AlGaBi2 (P4/mmm) by PET-OMAD-S (machine-learned potential) → second-order elastic constant C44 13.62 GPa, Hill-averaged Poisson ratio 0.400, polycrystalline P-wave velocity 2.707 km/s, aggregate shear-wave velocity VS 1.103 km/s, Debye temperature from elastic constants 127.4 K
rhombohedral Ge4 Hf4 Ni1 Pt3 (R3m, #160) by MACE-MPA-0 (machine-learned potential) → second-order elastic constant C44 51.52 GPa, Hill-averaged Poisson ratio 0.344, polycrystalline P-wave velocity 4.450 km/s, aggregate shear-wave velocity VS 2.168 km/s, Debye temperature from elastic constants 272.2 K
trigonal Ge1 Mg1 N2 (P3m1, #156) by DFT (PBE) → second-order elastic constant C44 55.38 GPa
Cd2HgSeTe2 (P3m1) by PET-OMat-S+D3(BJ) (machine-learned potential) → second-order elastic constant C44 10.98 GPa, Hill-averaged Poisson ratio 0.361, polycrystalline P-wave velocity 3.043 km/s, aggregate shear-wave velocity VS 1.418 km/s, Debye temperature from elastic constants 148.5 K
trigonal S5 Se1 Sn3 (P3m1, #156) by SevenNet-l3i5+D3(BJ) (machine-learned potential) → second-order elastic constant C44 9.77 GPa, Hill-averaged Poisson ratio 0.274
tetragonal Co4 Fe5 Pt1 (P4/mmm, #123) by SevenNet-l3i5 (machine-learned potential) → second-order elastic constant C44 133.2 GPa, Hill-averaged Poisson ratio 0.325, polycrystalline P-wave velocity 5.526 km/s, aggregate shear-wave velocity VS 2.817 km/s, Debye temperature from elastic constants 420.6 K
tetragonal Al1 Cu2 Ti1 (P4mm, #99) by MACE-MPA-0 (machine-learned potential) → second-order elastic constant C44 96.70 GPa, Hill-averaged Poisson ratio 0.322, polycrystalline P-wave velocity 5.704 km/s, aggregate shear-wave velocity VS 2.925 km/s, Debye temperature from elastic constants 405.2 K
rhombohedral Cu1 S1 Te1 Zn1 (R3m, #160) by MACE-MPA-0 (machine-learned potential) → second-order elastic constant C44 14.08 GPa, Hill-averaged Poisson ratio 0.370, polycrystalline P-wave velocity 3.727 km/s, aggregate shear-wave velocity VS 1.693 km/s, Debye temperature from elastic constants 199.5 K
IrNi3Cu2Al4 (P3m1) by PET-OMat-S (machine-learned potential) → second-order elastic constant C44 42.42 GPa
CsLaBi2O7 (P4/mmm) by SevenNet-l3i5 (machine-learned potential) → second-order elastic constant C44 11.72 GPa, Hill-averaged Poisson ratio 0.306, polycrystalline P-wave velocity 3.711 km/s, aggregate shear-wave velocity VS 1.961 km/s, Debye temperature from elastic constants 248.4 K
trigonal As1 Mn1 P1 V1 (P3m1, #156) by SevenNet-l3i5 (machine-learned potential) → second-order elastic constant C44 108.0 GPa, Hill-averaged Poisson ratio 0.346, polycrystalline P-wave velocity 6.078 km/s, aggregate shear-wave velocity VS 2.946 km/s, Debye temperature from elastic constants 405.8 K
La3AlO6 (R-3) by SevenNet-0 (machine-learned potential) → second-order elastic constant C44 33.07 GPa, Hill-averaged Poisson ratio 0.357, polycrystalline P-wave velocity 5.386 km/s, aggregate shear-wave velocity VS 2.540 km/s, Debye temperature from elastic constants 341.2 K
TlPbI3 (Pm-3m) by MS2 → second-order elastic constant C44 2.12 GPa, Hill-averaged Poisson ratio 0.338
tetragonal Ba2 O6 Sn1 Zr1 (P4/mmm, #123) by SevenNet-l3i5+D3(BJ) (machine-learned potential) → second-order elastic constant C44 85.82 GPa
rhombohedral Hg3 S1 Se3 Zn1 (R3m, #160) by Stillinger-Weber (force field) → second-order elastic constant C44 20.69 GPa, Hill-averaged Poisson ratio 0.334, polycrystalline P-wave velocity 3.446 km/s, aggregate shear-wave velocity VS 1.721 km/s, Debye temperature from elastic constants 194.1 K
rhombohedral ordered AlAs₀.₅Sb₀.₅ (R3m, #160) by PET-OMat-S+D3(BJ) (machine-learned potential) → second-order elastic constant C44 28.49 GPa
hexagonal B2 Cr3 Zr1 (P6/mmm, #191) by PET-OMat-S (machine-learned potential) → second-order elastic constant C44 127.4 GPa
CdMnS2 (P-3m1) by SevenNet-l3i5 (machine-learned potential) (remark: not the ground state) → second-order elastic constant C44 4.07 GPa, Hill-averaged Poisson ratio 0.423, polycrystalline P-wave velocity 4.187 km/s, aggregate shear-wave velocity VS 1.526 km/s, Debye temperature from elastic constants 191.9 K
rhombohedral Al4 As1 N1 P2 (R3m, #160) by MACE-MPA-0 (machine-learned potential) → second-order elastic constant C44 34.83 GPa
rhombohedral Ge1 O6 Sn1 Zn2 (R3, #146) by PET-OMAD-S (machine-learned potential) → second-order elastic constant C44 77.50 GPa
rhombohedral Ge1 O6 Pb1 Zn2 (R3, #146) by SevenNet-l3i5 (machine-learned potential) → second-order elastic constant C44 51.54 GPa, Hill-averaged Poisson ratio 0.333, polycrystalline P-wave velocity 5.717 km/s, aggregate shear-wave velocity VS 2.858 km/s, Debye temperature from elastic constants 423.3 K
tetragonal Co1 Cu1 Pt2 (I4̄m2, #119) by EAM (force field) → second-order elastic constant C44 88.02 GPa, Hill-averaged Poisson ratio 0.378
W by DFT (PBEsol) → second-order elastic constant C44 151.4 GPa, Hill-averaged Poisson ratio 0.292, polycrystalline P-wave velocity 5.236 km/s, aggregate shear-wave velocity VS 2.839 km/s, Debye temperature from elastic constants 376.6 K [lab value: C44 161 GPa (cubic, single crystal, 298 K, adiabatic), Poisson's ratio 0.28 (bulk), longitudinal speed of sound 5200 m/s (typical value), transverse speed of sound 2870 m/s (bcc), Debye temperature 400 K (bcc)]
Nb by DFT (PBEsol) → second-order elastic constant C44 17.77 GPa, melting point 2661 K, Hill-averaged Poisson ratio 0.423, polycrystalline P-wave velocity 5.028 km/s, aggregate shear-wave velocity VS 1.839 km/s, Debye temperature from elastic constants 239.6 K [lab value: C44 28.7 GPa (single crystal, 300 K), melting point 2468 °C (cubic), Poisson's ratio 0.38 (annealed), longitudinal speed of sound 5100 m/s, or 5.1 km/s (bcc, 293 K), transverse speed of sound 2090 m/s, Debye temperature 277 K (from elastic constants, T to 0 K)]
cubic Li3 Mg1 (Fm3̄m, #225) by DFT-LDA → second-order elastic constant C44 16.40 GPa, Hill-averaged Poisson ratio 0.348
1T-HfS₂ (P3̄m1, #164) by PET-MAD-S 1.6+D3(BJ) (machine-learned potential) → second-order elastic constant C44 8.28 GPa, Hill-averaged Poisson ratio 0.234
tetragonal Hg6 S7 Zn1 (I4̄m2, #119) by Stillinger-Weber (force field) → second-order elastic constant C44 22.68 GPa
tetragonal As1 Nb1 (I4₁md, #109) by DFT (PBE) → second-order elastic constant C44 80.58 GPa
tetragonal ordered Ga₀.₅Al₀.₅Sb (P4̄m2, #115), on the lattice of GaAlBi2 by PET-MAD-S 1.6 (machine-learned potential) → second-order elastic constant C44 31.78 GPa, Hill-averaged Poisson ratio 0.190, polycrystalline P-wave velocity 3.915 km/s, aggregate shear-wave velocity VS 2.422 km/s, Debye temperature from elastic constants 249.8 K
tetragonal Al2 Bi1 O6 Sc1 (P4/mmm, #123) by MACE-MPA-0 (machine-learned potential) → second-order elastic constant C44 108.4 GPa, Hill-averaged Poisson ratio 0.272, polycrystalline P-wave velocity 7.177 km/s, aggregate shear-wave velocity VS 4.013 km/s, Debye temperature from elastic constants 610.0 K
wurtzite InP (P63mc) by GFN1-xTB (tight binding) → second-order elastic constant C44 20.26 GPa
trigonal Mg1 O8 Sc2 Si2 (P3̄c1, #165) by MACE-MPA-0 (machine-learned potential) → second-order elastic constant C44 24.11 GPa, Hill-averaged Poisson ratio 0.368, polycrystalline P-wave velocity 6.817 km/s, aggregate shear-wave velocity VS 3.117 km/s, Debye temperature from elastic constants 440.6 K